1. Ga3AlAs2Sb2 [Cmm2], neutral antisite aluminum on the arsenic sublattice, 32-atom cell, from the pure elements: DFT-r2SCAN defect formation energy 2.40 eV
2. ZrIrAs [Imm2]: revTPSS average DOS within approximately ±0.4 eV of the Fermi level 0.433 states/eV per atom
3. Mg2MoWSe8 [P2]: PET-OMAD-S (machine-learned potential) bulk elastic modulus 53 GPa
4. V5W4Cr (110) [P4/mmm], 4.3 Å film: DFT-PBEsol average DOS within approximately ±0.2 eV of the Fermi level 1.536 states/eV per atom
5. TiRu3O8 [P2/m]: mBEEF average DOS within approximately ±0.4 eV of the Fermi level 0.549 states/eV per atom
6. LaPdGaAl2, (100) film, about 9 Å thick ({100} on the underlying tetragonal axes), with Tl for the outermost Al: PBEsol+DMFT max. long-lived d moment (PM state) 0.000 μB, max. instantaneous d moment 0.700 μB, mass enhancement factor 1.002
7. CsPbAs (010) [R3m], 19.6 Å film: HISS calculated smallest valence-to-conduction band gap at the same k-point 1.016 eV
8. In4HfSn2O12 [P1]: DFT-HSE06 onset of the high-absorption region (α ≥ 10/μm) 4.636 eV, power reflection coefficient at 589 nm 11.11 %, optical constant n at 589 nm 2.000, optical constant k at λ = 589 nm 0.000, optical constant n at 193 nm 2.228, optical constant k at λ = 193 nm 0.526
9. RbLiSnCl6 [P312], (11-20) surface, 6.5 Å film: PBEsol+D3(BJ) conduction band minimum below the vacuum level 4.18 eV
10. SiSn [Fmmm], (001) surface, 21.9 Å film, hydrogen-capped: r2SCAN+SOC conduction band minimum below the vacuum level 4.03 eV
11. MoPt2Si3 [Pmc2_1], cobalt dopant on a platinum site (10-fold site), 1 in 8: r2SCAN+rVV10 average DOS within approximately ±0.4 eV of the Fermi level 0.195 states/eV per atom
12. ZrPdSn [P6_3/mmc], neutral vacant tin site, 36-atom cell: r2SCAN+SOC average DOS within approximately ±0.4 eV of the Fermi level 0.489 states/eV per atom
13. Au2Zn2In [I4/mmm], tin dopant on an indium site, 1 in 5: DFT-r2SCAN average DOS within approximately ±0.4 eV of the Fermi level 0.298 states/eV per atom
14. LaZnGa3 [P2_1/m]: PET-OMat-S (machine-learned potential) modulus of rigidity (Hill average) 29.22 GPa, polycrystalline Young's modulus (Hill) 75.60 GPa, polycrystalline Poisson's ratio ν (Hill average) 0.294, aggregate compressional wave velocity V_P 3.858 km/s, transverse elastic wave velocity in the polycrystal 2.085 km/s, θ_D from elastic constants 253.4 K
15. BaGa2Ge2 (11-20) [P-3m1], 10.8 Å film: DFT-r2SCAN E_surf 0.51 J m⁻²
16. La4YGa5 (101) [P4/mmm], 14.4 Å film: HSE12s electron work function 3.28 eV
17. CaScS2 [R-3m], Cd substituting for Ca, 1 in 7: DFT-r2SCAN average DOS within approximately ±0.4 eV of the Fermi level 0.444 states/eV per atom
18. CaP4 [P21/c], (010) surface, 10.3 Å film: DFT-PBEsol E_surf 0.80 J m⁻²
19. Co14AgRh [Cm]: MACE-MPA-0 (machine-learned potential) mean atomic volume 11.6 Å³/atom
20. Tl2InTiCl6 [R-3], Mn substituting for Ti, 1 in 4: DFT-r2SCAN substitution energy 1.43 eV
21. Ti3Zn2N (001) [P4_132], 6.8 Å film: HISS calculated energy gap 0.00 eV
22. BiMnO3 [Pnma], (100) surface, 5.6 Å film: HISS (remark: doubtful: this k-mesh is coarse for a metal) conduction band minimum below the vacuum level 4.18 eV
23. PbF3 (001) [Fm-3m], 4.5 Å film: r2SCAN+rVV10+SOC calculated smallest valence-to-conduction band gap at the same k-point 3.919 eV
24. Mg2Cd2S3Se [Cm], neutral vacant magnesium site (next to 3 S and 1 Se), 32-atom cell: AM05 (remark: doubtful: the moment doesn't fit the electron count, so bands are partly filled on this k-mesh) calculated largest spacing between adjacent energy levels near the Fermi level 1.178 eV, calculated HOMO-LUMO gap 0.000 eV
25. Pb4SnSe4Te [Cm]: DFT-HSE06 calculated smallest valence-to-conduction band gap at the same k-point 0.640 eV [expt.: Pb4SnSe4Te (alloy, Fm-3m): band gap = 0.14 eV (300 K, handbook value)]
26. Sr2InTaO6 [C2/m], selenium dopant on an oxygen site (3-fold site), 1 in 24: DFT-r2SCAN lattice parameter a 10.16 Å, lattice constant b 5.757 Å, c-axis length 5.812 Å, doped-site bond distance d_avg, averaged over the 2 nearest neighbours 2.484 Å, relative change in volume per atom 4.122 %
27. V4Co3Ru [Im-3m]: HSEsol mean atomic volume 12.2 Å³/atom
28. BaNi2Si [P63/mmc]: DFT-PBEsol bulk elastic modulus 80 GPa
29. Bi5SbSe2Te7 [Cm], sheet, 2 layers: HSE06+D3 (remark: doubtful) ionization energy 5.40 eV
30. Fe5Ir (010) [Cmmm], 17.3 Å film: DFT-r2SCAN E_surf 2.56 J m⁻²
31. Ga5PAs3Sb (11-20) [R3m], 8.1 Å film: DFT-PBEsol conduction band minimum below the vacuum level 4.07 eV
32. SnGe7S2Se4Te2 [I4mm]: DFT (LDA) (remark: doubtful: it includes the strain energy of another functional's geometry) heat of formation -0.26 eV per atom